Within SevenNet-0 (machine-learned potential), Ir7Zn (Fm-3m) is found to have a volume of 14.5 Å³ per atom.

nitronium nitrate (dinitrogen pentoxide) (P6₃/mmc) (at 2 GPa) was studied in r2SCAN+D4, where its theoretical band gap equals 1.61 eV.

Within r2SCAN+D3(BJ), C6H5IN2 (P-1) is found to have a density of 2.080 g/cm³, a mean distance to the nearest neighbour of 1.202 Å, a lattice constant a of 6.091 Å, a lattice constant b of 7.406 Å, a lattice constant c of 9.187 Å and a mean distance from the I site to its first shell of neighbours of 2.376 Å.

Within B3LYP, Sr₃Pb₃N₂Bi₂ (P3̄m1) (at 2 GPa) (remark: doubtful) is found to have a theoretical smallest direct gap of 0.637 eV.

HfTa₂AlC₄ (P1) (P1 order with 50% unlike pairs) was studied in optB88-vdW (remark: doubtful: it includes the strain energy of another functional's geometry), where its formation energy equals -0.61 eV per atom.

Within r2SCAN, CuSO4 (C2/c) is found to have a volume of 12.7 Å³ per atom. Measurements on CuSO4 (Pnma) find a volume of 11.36 Å³/atom (diffraction).

A15 Cr₃Ir (at 5 GPa) was studied in rMS-RPBEl, where its theoretical band gap equals 0.00 eV. Experimentally, Cr3Ir (Pm-3n) at ambient pressure has a band gap of 0 eV (a metal, no gap).

Within PET-OMat-S (machine-learned potential), MoNi2Cu (P4/mmm) is found to have a formation energy of -0.01 eV per atom.

Within PBEsol, TiSi (P4/mmm) (remark: doubtful) is found to have a mean Fermi velocity of 4.937 10⁵ m/s.

Na₅AuCl₄ (C2/m) was studied in PET-OMAD-S+D3(BJ) (machine-learned potential), where its lowest optical phonon at the zone centre (negative if imaginary) equals 48.28 cm⁻¹.

Within PET-OMat-S (machine-learned potential), Ta₂FeIr₃ (Cmmm) is found to have a volume of 14.9 Å³ per atom.

Within r2SCAN, Y₂FeC₂ (C2/m) (no spin) is found to have a density of states within about 0.2 eV of the Fermi level of 0.805 states/eV per atom.